DFT results

With GGA-PBE, we obtain for the (11-20) surface of AlBN2 (space group R3m) (4.3 Å film) a valence band maximum below the vacuum level of 4.76 eV.
Calculations on a (100) slab of yttrium ruthenium silicide YRu2Si2 (space group I4/mmm) (8.3 Å slab) with r²SCAN yield a work function φ of 4.45 eV.
With GGA-PBEsol, we obtain for a (010) slab of BiSI (bismuth sulfoiodide) (space group Pnma) (6.2 Å slab) a conduction band minimum below the vacuum level of 4.26 eV. Measurements on BiSI (Pnma) find an electron affinity of 4.3 eV (film, nanostructure, UPS ionisation energy minus optical gap).
Calculations on a (001) slab of pyrite-type copper disulfide (5.7 Å slab) with r²SCAN yield a mean nearest-neighbour distance of 2.152 angstrom, a film thickness (nucleus to nucleus) of 4.101 angstrom and a minimum nearest-neighbour distance of 2.045 angstrom.
With GGA-PBE, we obtain for a Mg_Cr× center in magnesiochromite (magnesium chromite) (supercell size: 28 atoms) (remark: not the ground state) a cell spin magnetic moment of 20 Bohr magnetons and a largest local spin magnetic moment μ_spin of 2.389 Bohr magnetons.
Calculations on a (100) slab of gallium aluminum phosphide Ga4AlP5 (space group I-4) (17.4 Å slab) with PET-OMAD-S (machine-learned potential) yield a specific surface energy of 1.25 J/m².
Calculations on HfTiS2Se2 (space group Pm) with GGA-PBEsol (remark: doubtful) yield a N(E) within ~0.2 eV of EF of 0.136 states/eV per atom.
With GGA-PBEsol, we obtain for As substituting for Si in RuCoSi2 (space group P4/mmm) (1 in 16) an a-axis lattice constant of 2.893 angstrom, a lattice parameter c of 5.520 angstrom, an average distance from the dopant site to its 14 nearest neighbors of 2.696 angstrom and a change in average atomic volume of 1.120 %.
With SevenNet-0 (machine-learned potential), we obtain for a neutral Mg vacancy (site 2 of 3) in Mg3Al2O6 (space group R3m) (44-atom cell, from the pure elements) a defect formation enthalpy ΔHf of 7.63 eV.
Calculations on the (100) surface of CoNiSi2 (space group Pmn21) (6.3 Å film) with GGA-PBEsol yield a work function φ of 4.81 eV.
With MACE-MPA-0 (machine-learned potential), we obtain for a neutral Te vacancy (site 2 of 5) in Mo4S3Te5 (space group Cm) (24-atom cell, from the pure elements) (remark: doubtful: it includes the strain energy of another functional's geometry) a defect formation enthalpy ΔHf of 2.11 eV.
Calculations on an Os_i× center in cesium osmium oxide CsOs2O6 (space group I41/amd) (supercell size: 36 atoms) with r²SCAN yield a largest atomic shift in the host crystal of 0.755 angstrom.
With PET-OMat-S (machine-learned potential), we obtain for the indium gallium scandium nitride InGaSc4N6 (space group Cm) a formation energy of -1.23 eV/atom.
Calculations on the aluminum indium tungsten oxide Al3In3WO12 (space group R3) with GGA-PBEsol yield a me* of 0.35 m₀.
Calculations on the palladium platinum silicide PdPtSi (space group P-62m) with GGA-PBEsol yield a theoretical VBM–CBM gap of 0.00 eV.
Calculations on a (11-20) slab of Cd2HgSeTe2 (space group P3m1) (9.0 Å slab) with GGA-PBE yield a theoretical Eg^dir of 1.083 eV.
With LDA, we obtain for a Sc_W center in tungsten molybdenum selenide WMoSe4 (space group P-3m1) (1-in-6 replacement) (remark: doubtful) a cell spin magnetic moment of 0.001 Bohr magnetons and a largest local spin magnetic moment μ_spin of 0.000 Bohr magnetons.
Calculations on Ni substituting for Fe (4-fold site) in Fe2Co3Ag3 (space group P4mm) (12.5% Ni) with GGA-PBEsol yield a N(E) within ~0.4 eV of EF of 0.852 states/eV per atom, a spin polarisation in the vicinity of the Fermi level of -61.31 %, a cell spin magnetic moment of 39.25 Bohr magnetons and a largest local spin magnetic moment μ_spin of 2.879 Bohr magnetons.
With GGA-PBE, we obtain for a (110) slab of intermetallic FeCu3 (space group P4/mmm) (7.2 Å slab) a N(E) within ~0.2 eV of EF of 0.626 states/eV per atom, a spin polarisation in the vicinity of the Fermi level of -54.57 % and a largest local spin magnetic moment μ_spin of 2.905 Bohr magnetons.
With GLLB-SC, we obtain for Ge2Bi3SbTe8 (space group Pm) a hole effective mass (harmonic mean over directions) of 0.096 m₀.
Calculations on intermetallic MoFeCuMg (space group P4mm) with GGA-PBEsol yield a magnetic moment of 0.58 μ_B/atom.
Calculations on wurtzite CdS (space group P63mc) with GGA-PBEsol yield an a-axis lattice constant of 4.129 angstrom and a lattice parameter c of 6.720 angstrom. Experiment gives it a = 5.83 Å.
Calculations on a (110) slab of iron titanium sulfide FeTi2S4 (space group C2/m) (9.5 Å slab) with RPBE (remark: doubtful) yield a work function φ of 4.61 eV.
Calculations on a La_Y center in YNbO4 (yttrium niobate) (space group P21) (1-in-4 replacement) with GGA-PBEsol yield an a-axis lattice constant of 5.200 angstrom, a b of 5.189 angstrom, a lattice parameter c of 5.353 angstrom, an average distance from the dopant site to its 7 nearest neighbors of 2.414 angstrom and a change in average atomic volume of 1.614 %.
With r²SCAN, we obtain for a neutral C vacancy (site 4 of 5) in SnSi4C5 (space group R3m) (30-atom cell) a theoretical largest eigenvalue gap in the neighborhood of the Fermi level of 1.384 eV and a theoretical energy gap between occupied and unoccupied states of 0.000 eV.
With GGA-PBEsol, we obtain for the indium gallium aluminum arsenide InGaAl3As5 (space group Cm) (remark: doubtful) a total (electronic + ionic) dielectric constant of 13.5.
With GGA-PBE, we obtain for HfZr2GeO8 (space group Pmmm) (remark: doubtful: it includes the strain energy of another functional's geometry) a formation energy of -2.89 eV/atom.
With revPBE, we obtain for a V_Zn× center in cubic zinc telluride (supercell size: 32 atoms) (remark: doubtful: the moment doesn't fit the electron count, so bands are partly filled on this k-mesh) a cell spin magnetic moment of 0.859 Bohr magnetons and a largest local spin magnetic moment μ_spin of 0.112 Bohr magnetons.
With MACE-MPA-0 (machine-learned potential), we obtain for a neutral In vacancy in a sheet of InTe (36-atom cell, Te-rich) a defect formation enthalpy ΔHf of 0.98 eV.
With GGA-PBEsol, we obtain for Si3GeSn2 (space group Imm2) a V/N of 24.8 Å^3/atom.
Calculations on HfMn3Fe3SiGe5 (space group P2) with PET-OMat-S (machine-learned potential) yield a V/N of 13.7 Å^3/atom.
Calculations on a B_C center (site 2 of 3) in SnC (tin carbide) (space group P63mc) (1-in-24 replacement) with GGA-PBE (remark: doubtful) yield a cell spin magnetic moment of 0.351 Bohr magnetons and a largest local spin magnetic moment μ_spin of 0.128 Bohr magnetons.